First-principles data

## CdMnSeTe (P3m1)
DFT (PBE) results
calculated VBM–CBM gap: 0.00 eV

## KScSn2O6 (Amm2)
PBE0 results
calculated VBM–CBM gap: 3.74 eV

## MgLuIn3Tl3 (P-4m2), +0.5% biaxial strain in the (001) plane
DFT (PBE) results
calculated VBM–CBM gap: 0.00 eV

## zincblende SiGe
HSEsol results
calculated VBM–CBM gap: 1.12 eV
expt.: Si0.5Ge0.5 (alloy, amorphous): optical gap = 1.45 eV (film, hydrogenated a-Si,Ge:H, about 50 at.% Ge, glow discharge, Tauc plot)

## AlB<sub>3</sub>N<sub>4</sub> (No. 44)
HSE06+D3(BJ)-ATM results
calculated VBM–CBM gap: 4.42 eV

## GeBi<sub>4</sub>Te<sub>7</sub> (No. 164)
LDA (VWN) results
calculated VBM–CBM gap: 0.36 eV
expt.: band gap = 0.22 eV (0 K, intrinsic conductivity against temperature)

## NbW2Mo2 (Fmmm)
DFT (PBE) results
calculated VBM–CBM gap: 0.00 eV

## InScN<sub>2</sub> (No. 8)
PBEsol0 results
calculated VBM–CBM gap: 3.09 eV